First-principles data

## rhombohedral Bi [R-3m]
PET-MAD-S 1.6 (machine-learned potential) results
mean atomic volume: 36.8 Å^3/atom
experiment: volume 34.99 Å³/atom (4 K, diffraction)

## InGaN2 [P3m1]
GGA-PBEsol results
mean atomic volume: 13.4 Å^3/atom

## ScSb₃Se₂Te₄, neutral Te antisite on the Se site (3-fold site) in a sheet, 20-atom cell
HSE results
computed largest spacing between adjacent energy levels near the Fermi level: 1.228 eV
computed energy of the lowest unoccupied state relative to the highest occupied state: 1.228 eV

## Al₃GaAs₄ [P4̄3m]
GGA-PBEsol results
bulk modulus: 72 GPa

## TiSiO₄ (titanium orthosilicate) [Cmmm], (100) face, 15.7 Å film
GGA-PBE results
average nearest-neighbour interatomic distance: 1.807 angstrom
slab thickness between the outermost nuclei: 15.19 angstrom
shortest interatomic contact: 1.690 angstrom

## Ti₂Pt₂GeSi [P4̄m2], under -0.75% of biaxial strain in the (001) plane
GGA-PBEsol results
computed largest spacing between adjacent energy levels near the Fermi level: 0.866 eV
computed energy of the lowest unoccupied state relative to the highest occupied state: 0.866 eV

## In₂AlAs₃ (112̄0) surface [P3m1], 4.3 Å film
GGA-PBE results
average nearest-neighbour interatomic distance: 2.528 angstrom
slab thickness between the outermost nuclei: 2.853 angstrom
shortest interatomic contact: 2.423 angstrom

## CsCl-type LaHg
GGA-PBEsol results
average DOS within approximately ±0.2 eV of the Fermi level: 1.458 states/eV per atom
average Fermi velocity: 3.181 10⁵ m/s

## 2H-WSSe [P63mc], neutral W interstitial, 24-atom cell, from the pure elements
PET-OMat-S (machine-learned potential) results
remark: doubtful: it includes the strain energy of another functional's geometry
formation energy E_f: 3.84 eV

## Sn₄Se₅S₃ [Cm], sheet, 2 layers
rVV10 results
remark: doubtful
electron affinity χ: 5.39 eV

## TlI (thallium iodide) [Cmcm], sheet, 4 layers
rev-vdW-DF2 results
average nearest-neighbour interatomic distance: 3.331 angstrom
distance between the outermost atomic planes: 23.11 angstrom
average layer spacing d_avg: 6.503 angstrom

## spinel cadmium chromium sulfide [Fd3̄m], substitutional Pt impurity at the Cr site, 12.5% Pt
GGA-PBEsol results
remark: doubtful: the moment doesn't fit the electron count, so bands are partly filled on this k-mesh
net spin magnetisation per cell: 20.11 μB
maximum local spin moment: 2.698 μB

## TiZrCN [R3m], substitutional Hf impurity at the Zr site, 1 in 7
r2SCAN+rVV10 results
remark: doubtful: it includes the strain energy of another functional's geometry
energy of substitution: -0.24 eV

## Ta₅TiC₆ [Cmmm]
GGA-PBEsol results
remark: doubtful
average DOS within approximately ±0.4 eV of the Fermi level: 0.305 states/eV per atom

## Bi2Te3 [R-3m]
GGA-PBE results
computed band-gap energy: 0.31 eV
experiment: band gap 0.15 eV (0 K)

## ZrSi₂ (zirconium disilicide), (001) film, about 9 Å thick, with Ta for the outermost Zr
GGA-PBE results
average nearest-neighbour interatomic distance: 2.533 angstrom
distance between the outermost atomic planes: 7.691 angstrom
substituent–host NN distance in the slab: 2.563 angstrom